First-principles data

Task: estimate the PBEsol result for a (100) slab of HfGeO₄ (#119) (5.7 Å film).
Answer: calculated smallest valence-to-conduction band gap at the same k-point 2.745 eV

Q: What does BLYP+D3 give for a sheet of In2SeS (R3m) (4 layers) (remark: doubtful)?
A: The ionisation energy is 5.5 eV.

Task: estimate the HSE06 result for the neutral Va_O defect (next to 1 Ti) in ordered PbZr₀.₅Ti₀.₅O₃ (#99) (30-atom cell).
Answer: calculated widest DOS gap near the Fermi level EF 1.754 eV and calculated energy separation between the highest filled and lowest empty states 1.343 eV

Task: estimate the r2SCAN result for the Al_Si defect (site 1 of 2) in ordered W₀.₅Mo₀.₅SiC₂ (#156) (1 in 8).
Answer: lattice constant a 3.117 Å, c lattice constant 11.01 Å, ⟨d⟩ from the doped site to its 4 NNs 1.997 Å and volume change per atom 0.846 %

Q: What does LDA give for a 2D sheet of Al₃BN₄ (remark: doubtful: the cell and its end members may not have kept one structure)?
A: The ΔE_mix vs. isostructural 2D BN and 2D AlN is 195.1 meV/atom.

Q: What does PBE give for the Ge_As defect (site 2 of 2) in NbMoAs₂ (#164) (1 in 16) (remark: doubtful: it includes the strain energy of another functional's geometry)?
A: The energy of substitution is 0.4 eV.

Task: estimate the PBE result for the neutral Va_Ni defect in gaspéite (NiCO₃) (30-atom cell).
Answer: total spin moment per cell 0.001 μ_B and largest local spin magnetic moment μ_spin 1.582 μ_B

Task: estimate the LDA (VWN) result for the neutral Sn_Hf defect in HfSnS₄ (#164) (24-atom cell).
Answer: calculated energy separation between the highest filled and lowest empty states 0.000 eV

Q: What does PBEsol give for the Ge_Al defect in MnInAl (#69) (12.5% Ge)?
A: The density of states within about 0.4 eV of the Fermi energy is 0.629 states/eV per atom, the spin polarisation of the electronic states near the Fermi level is -12.82 %, the total spin moment per cell is 11.37 μ_B and the largest local spin magnetic moment μ_spin is 1.740 μ_B.

Task: estimate the PBE result for ZrSiO4 (Pmc21).
Answer: cell volume per atom 18 Å³/atom
As measured, ZrSiO4 (I41/amd) has a volume of 10.95 Å³/atom (diffraction).

Task: estimate the PBEsol result for ScGaO₃ (#155).
Answer: volumetric mass density 5.058 g/cm³, mean nearest-neighbour distance 1.994 Å, lattice constant a 5.154 Å, c lattice constant 13.93 Å and mean bond length at the Ga site for 6-fold coordination 2.027 Å

Q: What does LDA give for Mo₃CrN₄ (#187) (remark: doubtful: it includes the strain energy of another functional's geometry)?
A: The formation energy from the elements is -0.8 eV per atom.